When WO3 (P21/c) is measured, a = 7.297, b = 7.528, c = 7.68 Å (monoclinic, powder, P21/n setting, XRD Rietveld refinement, on the paper's own axes) and the density is 7.2 g/cm³ (monoclinic). According to r²SCAN, monoclinic tungsten trioxide [P2₁/c] has a lattice constant a of 7.632 Å, a lattice constant b of 7.394 Å, a lattice constant c of 10.69 Å, a density of 7.152 g/cm³, a β of the conventional cell of 134.5 ° and a longest distance from O to its first shell of neighbours of 1.982 Å.

According to SevenNet-0 (machine-learned potential), rhombohedral CsIO₆Sr₂ [R3] has a formation energy of -1.74 eV/atom.

When SiC (P3m1) at ambient pressure is measured, the volume is 10.34 Å³/atom (diffraction). At the MEAM (force field) level, 15R-SiC [R3m] (at 5 GPa) shows a volume of 10.1 Å³/atom.

At the GGA-PBEsol level, tetragonal BaS₃Sn₂ [I4/mmm] shows a formation energy of -0.98 eV/atom.

At the r²SCAN level, monoclinic Ga₂In₃P₂Sb₃ [C2] shows a mean electron effective mass of 0.04 m_e.

According to GGA-PBEsol, rhombohedral CdCN₂ (cadmium cyanamide) [R3̄m] (-1% biaxial strain in the (0001) plane) has a static dielectric constant of 11.8.

When Ba2In2O5 (Ima2) is measured, the optical gap is 2.94 eV (at an unstated temperature, by diffuse reflectance spectroscopy, on a polycrystal). At the HSE level, Ba2In2O5 [Ima2] (+2% biaxial strain in the (001) plane, other dimensions held) shows a calculated smallest direct gap of 2.066 eV.

According to GGA-PBEsol, alpha-silver gallium oxide (+1% uniaxial strain along [11-20]) has an energy relative to the unstrained cell of 0.736 meV/atom and a uniaxial stress, positive in tension of 1.962 GPa.

According to HSE, trigonal InSTl [P3m1] (remark: doubtful) has a density of states within about 0.4 eV of the Fermi level of 0.131 states/eV per atom.

At the PET-MAD-S 1.6 (machine-learned potential) level, monoclinic IrSc₅ [C2/m] shows a shear modulus (Hill average) of 34.55 GPa, a Young's modulus (Hill average) of 87.72 GPa, a Poisson's ratio (Hill average) of 0.269, a longitudinal speed of sound in a polycrystal of 4.573 km/s, a transverse speed of sound in a polycrystal of 2.569 km/s and an elastic Debye temperature of 303.5 K.

According to HSE, rhombohedral Co₃GaMg₂ [R3̄m] (+1% biaxial strain in the (0001) plane) has a net magnetic moment of 0.98 μB/atom.

At the r²SCAN level, monoclinic AsCa₄I₂P [P2/m] shows an elastic Debye temperature of 266.4 K.

At the r²SCAN level, cubic GaMn [P2₁3] (at 5 GPa) (remark: without LO-TO splitting) shows a highest zone-center phonon frequency of 273 cm-1.

At the r²SCAN level, monoclinic AlInS₃ [Cc] shows a volume of 24.4 Å³/atom.

According to GGA-PBEsol, orthorhombic Ga₃Ir₃LiMg₂Ni₃ [Imm2] has a bulk modulus of 170 GPa.

According to GGA-PBEsol, orthorhombic CoB (cobalt monoboride) [Pnma] (+3% biaxial strain in the (010) plane) has a density of states within about 0.2 eV of the Fermi level of 0.315 states/eV per atom, an energy relative to the unstrained cell of 20.28 meV/atom and a mean in-plane stress, positive in tension of 13.54 GPa.

At the HSE level, stannite CoCu₂GeSe₄ (remark: doubtful: it includes the strain energy of another functional's geometry) shows a formation energy of -0.42 eV/atom.

At the r²SCAN level, orthorhombic MgS₂SeTeZn₃ [Amm2] (remark: doubtful) shows a static dielectric constant of 9.2.

According to GGA-PBEsol, Ga2Al2BP5 [R3m] has a formation energy of -0.32 eV/atom.

According to r²SCAN, trigonal As₂CdCu₂Sr [P3̄m1] has a bulk modulus of 72 GPa.

At the HSE level, Ti3W5 [C2] (remark: doubtful: it includes the strain energy of another functional's geometry) shows a formation energy of 0.00 eV/atom.

According to HSE12s, rhombohedral BaF₂Sr [R3̄m] (+3% biaxial strain in the (0001) plane, other dimensions held) (remark: without LO-TO splitting) has a highest zone-center phonon frequency of 270 cm-1.

In experiments on unstrained Gd2Si2O7 (P-1), the volume is 12.29 Å³/atom (diffraction). At the MACE-MPA-0 (machine-learned potential) level, monoclinic Gd₂Si₂O₇ (gadolinium pyrosilicate) [C2/m] (+1.5% biaxial strain in the (100) plane) shows a volume of 14.0 Å³/atom.

According to HISS, monoclinic CuInSr [C2/m] has a density of states within about 0.2 eV of the Fermi level of 0.391 states/eV per atom.

At the r2SCAN+rVV10 level, orthorhombic IrNiPtV [Pmmm] shows a density of states within about 0.2 eV of the Fermi level of 0.774 states/eV per atom, a mean Fermi velocity of 3.488 10⁵ m/s, a spin polarisation near the Fermi level of 16.13 % and a largest spin moment on one atom of 0.847 μB.

According to optB88-vdW, SrGa2P2 [R-3m] (remark: without LO-TO splitting) has a highest zone-center phonon frequency of 306 cm-1.

According to r²SCAN, rhombohedral AsBi₄GaIn₄ [R3m] (on the lattice of In4GaAsSb4) has a mean distance to the nearest neighbour of 2.723 Å and a mean distance from the Bi site to its 4 nearest neighbours of 2.794 Å.

At the TM level, tetragonal OSb₂Sr₄ [I4mm] (remark: doubtful) shows a volume of 30.2 Å³/atom.

At the r²SCAN level, tetragonal RhYZr₂ [P4mm] shows a resistivity from phonons at 300 K (in the basal plane) of 79.08 μΩ cm, a resistivity from phonons at 300 K (along c) of 172.1 μΩ cm, an electron-phonon coupling constant λ of 1.228 and an electrons' mean free path at 300 K of 1.629 nm.

According to HSE, rhombohedral B₂FeInO₆ [R3̄] (-2% uniaxial strain along [11-20]) (remark: not the ground state) has a calculated band gap of 3.49 eV.

According to GGA-PBEsol, Heusler GaRu₂V has a volume of 13.2 Å³/atom.

At the HSE level, trigonal HgMgTe₄Zn₂ [P3m1] (-1% biaxial strain in the (0001) plane) shows a volume of 31.3 Å³/atom.